Computed values

At the DFT-PBE level, LiAgB₂C₂ (P3̄m1) shows a lattice constant a of 2.784 Å, a lattice constant c of 7.923 Å, a density of 5.011 g/cm³ and a mean distance to the nearest neighbour of 1.917 Å.
According to DFT-r2SCAN, α-Mg3Bi2 (P-3m1) (remark: without LO-TO splitting) has a top optical phonon of 239 cm⁻¹.
At the DFT-PBEsol level, SnC (P6₃/mmc) shows a bulk modulus of 124 GPa.
According to PET-OMat-S (machine-learned potential), Ga3NP2 (P3m1) has a lowest optical phonon at the zone centre (negative if imaginary) of 71.39 cm⁻¹.
At the DFT (LDA) level, Ta₂WN₃ (R32) shows an elastic constant C33 of 840.7 GPa, an elastic constant C44 of 201.3 GPa, a Poisson's ratio (Hill average) of 0.257, a longitudinal speed of sound in a polycrystal of 6.643 km/s, a transverse speed of sound in a polycrystal of 3.798 km/s and an elastic Debye temperature of 578.7 K.
At the DFT-PBEsol level, Al2PSb (P3m1) (on the lattice of Al2PAs) shows a mean distance to the nearest neighbour of 2.366 Å and a mean distance from the Sb site to its 4 nearest neighbours of 2.505 Å.
At the PBE+D3(BJ) level, H2Sb2HfO6 (P-3m1) (at 6 GPa) shows a density of 6.604 g/cm³, a mean distance to the nearest neighbour of 1.831 Å, a shortest distance from Hf to its first shell of neighbours of 2.038 Å, a longest distance from Hf to its first shell of neighbours of 2.038 Å and a change in volume of -22.45 %.
According to RPBE, rock-salt YS (Fm-3m) has a bulk modulus of 88 GPa. Experimentally, it has a bulk modulus of 93 GPa (powder, high-pressure energy-dispersive XRD).
According to MACE-MPA-0 (machine-learned potential), ZnIn₂Se₄ (I4̄) has an energy of formation of -0.61 eV per atom.
At the HSE06@PBE level, a 2D sheet of Al₄N₃Cl₃ (in the Ga₄N₃Cl₃ lattice) shows a calculated smallest direct gap of 4.533 eV.
According to MACE-MPA-0 (machine-learned potential), FeNiBi₂ (Cmmm) (uniaxial [100] strain of -1.2%) has a volume of 20.4 Å³ per atom.
At the DFT-PBEsol level, CsCl-type BeNi shows a density of 6.463 g/cm³, a mean distance to the nearest neighbour of 2.244 Å, a lattice constant a of 2.591 Å and a mean distance from the Ni site to its 8 nearest neighbours of 2.244 Å. In the lab, it shows a density of 6.25 g/cm³ (B2) and a = 2.62 Å (CsCl type, 298 K).
At the PBE0 level, CaCdF₄ (Cmmm) (in the CaZnF₄ lattice) shows a calculated band gap of 7.74 eV.
At the DFT-PBE level, Ge₂Si (Fm3̄m) (remark: without LO-TO splitting) shows a top optical phonon of 215 cm⁻¹.
At the DFT-r2SCAN level, TiWAl (P6̄m2) shows a density of states at the Fermi level of 0.399 states/eV per atom and a mean Fermi velocity of 5.310 10⁵ m/s.
According to PBE0@PBE, a 2D sheet of ordered WS₁.₅Se₀.₅ (+2% in-plane biaxial strain) has a calculated band gap of 2.51 eV.